How well do first-principles methods describe K4BeP2 (R-3m)?

### Lattice constant c
| source | value | notes |
|---|---|---|
| r²SCAN | 25.17 Å | calculated |
| GGA-PBE | 25.28 Å | calculated |
| HSE | 25.17 Å | calculated |
| GGA-PBEsol | 25.01 Å | calculated |
| expt. | 25.132 Å | structure determination |

### Lattice constant a
| source | value | notes |
|---|---|---|
| GGA-PBE | 5.603 Å | calculated |
| HSE | 5.579 Å | calculated |
| GGA-PBEsol | 5.513 Å | calculated |
| r²SCAN | 5.568 Å | calculated |
| expt. | 5.588 Å | diffraction |

### Volume
| source | value | notes |
|---|---|---|
| SevenNet-l3i5 (machine-learned potential) | 32.25 Å³/atom | calculated |
| LAK | 31.78 Å³/atom | calculated |
| DFT-LDA | 29.5 Å³/atom | calculated |
| PET-OMAD-S (machine-learned potential) | 31.27 Å³/atom | calculated |
| HSEsol | 31.3 Å³/atom | calculated |
| HSE06+D3 | 29.92 Å³/atom | calculated |
| HSE | 32.25 Å³/atom | calculated |
| r2SCAN+rVV10 | 31.59 Å³/atom | calculated |
| PBEsol+D3(BJ) | 29.44 Å³/atom | calculated |
| r²SCAN | 32.17 Å³/atom | calculated |
| GGA-PBE | 32.7 Å³/atom | calculated |
| r2SCAN+D3(BJ)-ATM | 31.46 Å³/atom | calculated |
| PET-OMat-S (machine-learned potential) | 32.71 Å³/atom | calculated |
| GGA-PBEsol | 31.34 Å³/atom | calculated |
| expt. | 32.36 Å³/atom | diffraction |